Calculated properties

HSE06 predicts that the Ga2 Mo1 Nb2(101) surface (P4/mbm) (6.2 Å thin film) has an average DOS within approximately ±0.2 eV of the Fermi level of 0.419 states/eV per atom.

HSEsol gives Zr6Zn5In (Immm) an average DOS within approximately ±0.4 eV of the Fermi level of 0.486 states/eV per atom.

DD-RSH-CAM predicts that a neutral As vacancy (site 3 of 3) in Al4PAs3 (Pm) (32-atom cell) has a computed width of the largest electronic gap close to E_F of 0.887 eV, a computed HOMO-LUMO energy gap ΔE_HL of 0.715 eV, a net spin magnetic moment per cell of 1 μB and a maximum site-projected spin moment of 0.081 μB.

LDA gives the neutral Se self-interstitial (Se(i)) in ordered Cd0.8Hg0.2S0.2Se0.8 (Imm2) (relative to the pure elements, supercell of 30 atoms) (remark: doubtful: it includes the strain energy of another functional's geometry) a formation energy E_f of 1.17 eV.

HISS gives Ni incorporated on the Ga sublattice (NiGa) (6-fold site) in beta-Ga2O3 (8.33% Ni-doped) a computed HOMO-LUMO energy gap ΔE_HL of 3.318 eV, a net spin magnetic moment per cell of 1 μB and a maximum site-projected spin moment of 0.889 μB.

HISS gives a thin film exposing the (101) face of Ag1 Cu3 Pd2 (slab thickness ca. 8 Å, Miller indices {310} in the underlying cubic lattice, Ni substitution at the outermost Cu positions) a computed band gap E_g of 0.00 eV.

AM05 predicts that Heusler HfPd2Sn (Fm-3m) has an average DOS within approximately ±0.4 eV of the Fermi level of 0.402 states/eV per atom.

r2SCAN predicts that Pt substituting for Ir in W2Ru5Ir (I4/mmm) (1 in 4) has an a of 5.438 Å, a lattice parameter c of 7.660 Å, a ⟨d⟩ from the doped site to its 12 NNs of 2.728 Å and a change in cell volume per atom of 0.162 %.

HSE06 gives Sc incorporated on the Cu sublattice (ScCu) in Cu1 Pt7 (Fm-3m) (sublattice concentration 1/4) (remark: doubtful) an average DOS within approximately ±0.4 eV of the Fermi level of 0.834 states/eV per atom.

r2SCAN predicts that Cu2ReCo3Si3 (Amm2) has a mean interatomic distance between copper and its 15 nearest neighbouring atoms of 2.704 Å.

HSEsol predicts that the (10-10) surface of Sc3Pt2Ag3 (P-62m) (12.5 Å film) has a computed band gap E_g of 0.00 eV.

LDA gives Al incorporated on the Sn sublattice (AlSn) in ordered Sn0.5Ge0.5O (P4/nmm) (sublattice concentration 1/8) (remark: doubtful: the moment doesn't fit the electron count, so bands are partly filled on this k-mesh) a net spin magnetic moment per cell of 0.804 μB and a maximum site-projected spin moment of 0.078 μB.

r2SCAN gives a thin film exposing the (001) face of La1 Ru1 Sn1 (thickness: approx. 10 Å, indexing: ordered cell, substitution: Ce for outermost La) a work function Φ of 2.87 eV.

HISS predicts that the ordered Cd0.2Hg0.4Zn0.4Se(010) surface (Imm2) (8.3 Å thin film) has a valence band maximum below the vacuum level of 6.21 eV.

PBEsol predicts that a neutral Bi vacancy (12-fold site) in Ba7Bi3O2 (I4/mmm) (24-atom cell, from the pure elements) has a formation energy E_f of 3.95 eV.

MS-PBEl predicts that the (100) surface of ThOsSi3 (I4mm) (12.6 Å film) has an average DOS within approximately ±0.2 eV of the Fermi level of 0.423 states/eV per atom.

rev-vdW-DF2 gives the Cu2 Ir1 Mg3(10-10) surface (P-3m1) (11.4 Å thin film) an average DOS within approximately ±0.2 eV of the Fermi level of 0.367 states/eV per atom.

LDA predicts that Rb4ICl7 (Amm2) (remark: doubtful: the cell and its end members may not have kept one structure) has a mixing energy relative to RbCl2 and RbI2 in the I4/mmm structure of 44.39 meV atom⁻¹.

HSE06 predicts that the Mo1 Nb8 V2(100) surface (C2/m) (15.1 Å thin film) (remark: doubtful: it includes the strain energy of another functional's geometry) has a surface formation energy of 2.72 J m⁻².

PBEsol predicts that a neutral Nb-on-Al antisite (site 1 of 6) in Ta2NbNi3Al6 (Cm) (36-atom cell, from the pure elements) has a formation energy E_f of 0.08 eV.

HSE06 predicts that SrY3Zn4 (P4/mmm) has an average DOS within approximately ±0.4 eV of the Fermi level of 0.603 states/eV per atom.

SevenNet-l3i5 (machine-learned potential) gives Ca1 Cu1 O6 Ru1 Sr1 (R3) a ΔE_f of -1.63 eV atom⁻¹.

HSE06 gives La substituting for Ba in monoclinic BaBiO3 (C2/m) (1 in 6) a computed HOMO-LUMO energy gap ΔE_HL of 0.000 eV.

PET-OMAD-S (machine-learned potential) gives Au4 In5 Sn3 (I-42m) a ΔE_f of -0.21 eV atom⁻¹.

HSE06 predicts that Hf incorporated on the Sc sublattice (HfSc) in Ge3 La3 Sc2 (P6_3/mcm) (sublattice concentration 1/8) (remark: doubtful: it includes the strain energy of another functional's geometry) has a substitution energy of 0.80 eV.

PBEsol gives Y incorporated on the La sublattice (YLa) in La2 Mg1 (I4/mmm) (sublattice concentration 1/18) an average DOS within approximately ±0.4 eV of the Fermi level of 1.193 states/eV per atom.

EAM (force field) predicts that Ni (R-3m) has a mean atomic volume of 10.9 A^3/atom. In the lab, Ni (Fm-3m) shows a volume of 10.94 Å³/atom (293 K, diffraction).

PBEsol+DMFT gives Cl incorporated on the F sublattice (ClF) in Ca1 Cs2 F6 Mn1 (Fm-3m) (sublattice concentration 1/18) a highest long-lived on-site d-electron moment in the paramagnetic (PM) phase of 4.930 μB and a largest instantaneous d-shell moment m_inst of 4.937 μB.

r2SCAN+D3(BJ) predicts that a two-dimensional (2D) nanosheet of Cd1 I4 V1 (C2/m) (1 ML) has a cleavage energy of 0.21 J m⁻².

HSE06 gives the Nb1 O4 V1(110) surface (C2/m) (11.0 Å thin film) a surface formation energy of 0.78 J m⁻².

r2SCAN+SOC gives the neutral C self-interstitial (C(i)) in C2 Hf3 Sb1 (P6_3/mmc) (periodic cell with 36 atoms) an average DOS within approximately ±0.4 eV of the Fermi level of 0.292 states/eV per atom.

MACE-MPA-0 (machine-learned potential) gives Al2 Bi1 Ga4 N8 Sc1 (Pm) a mean atomic volume of 12.6 A^3/atom.